First-principles data

| formula | symmetry | case | theory | remark | result | experiment |
|---|---|---|---|---|---|---|
| chalcopyrite CuInS$_{2}$ | - | -1.5% biaxial strain in the (001) plane | HSEsol | - | theoretical smallest direct gap 1.091 eV | unstrained CuInS2 (chalcopyrite, I-42d): band gap 1.53 eV (single crystal, 300 K, spectroscopic ellipsometry) |
| TiSe (titanium selenide) | P4/mmm | - | r2SCAN | - | transverse speed of sound in a polycrystal 3.978 km/s; elastic Debye temperature 513.3 K | - |
| SrHfPt intermetallic | P4/nmm | - | HSE12s | - | density of states within about 0.2 eV of the Fermi level 0.787 states/eV per atom | - |
| Sc$_{2}$C (scandium carbide) | R$\bar{3}$m | - | PBEsol | - | elastic constant C13 26.95 GPa; elastic constant C33 133.2 GPa; elastic constant C44 22.73 GPa; Poisson's ratio (Hill average) 0.273; longitudinal speed of sound in a polycrystal 6.602 km/s; transverse speed of sound in a polycrystal 3.689 km/s | - |
| Ba$_{2}$CdB$_{2}$O$_{6}$ | C2/m | - | SCAN | doubtful: it includes the strain energy of another functional's geometry | formation energy -2.8 eV/atom | - |
| CaZrHf2O7 | C2 | +2% biaxial strain in the (001) plane | HSE06 | without LO-TO splitting | highest zone-center phonon frequency 828 cm-1 | - |
| NaTbO$_{2}$ (sodium terbium oxide) | I4$_{1}$/amd | +1% biaxial strain in the (001) plane, other dimensions held | PBEsol+SOC | - | net magnetic moment 1.5 μB/atom | - |
| La$_{3}$InS (lanthanum indium sulfide) | Pm$\bar{3}$m | - | HSE06 | - | formation energy -1.1 eV/atom | - |
| BaO (barium oxide) | P6$_{3}$/mmc | started as wurtzite | PET-OMAD-S (machine-learned potential) | - | shear modulus (Hill average) 16.07 GPa; Young's modulus (Hill average) 44.21 GPa; energy relative to the rocksalt structure 25.25 meV/atom; Poisson's ratio (Hill average) 0.376 | BaO (Fm-3m): Poisson's ratio 0.297 (isotropic average of measured elastic constants); BaO (rock salt, Fm-3m): shear modulus 35.37 GPa (298 K, adiabatic, Hill average of single-crystal constants, ultrasonic pulse) |
| HfZr2S4Se2 | P-3m1 | - | LDA | - | formation energy -1.6 eV/atom | - |
| PbMg$_{2}$ZnSeTe$_{3}$ | Amm2 | - | r2SCAN | - | mean electron effective mass 0.25 m_e | - |
| TaCoSi | F-43m | - | PBEsol+DMFT | - | largest lasting moment of a d shell in the paramagnet 0.000 μB; largest instantaneous moment of a d shell 1.365 μB | - |
| PbHgSTe | Pmm2 | - | r²SCAN+SOC | - | volume 35 Å³/atom | - |
| β-GaS | - | - | LDA | - | theoretical band gap 1.3 eV | band gap 2.53 eV |
| RuPtAgAl intermetallic | F$\bar{4}$3m | - | HSE06 | - | volume 15 Å³/atom | - |
| Cs2Ge2O3 | R-3m | - | PBEsol | - | mean electron effective mass 0.26 m_e | - |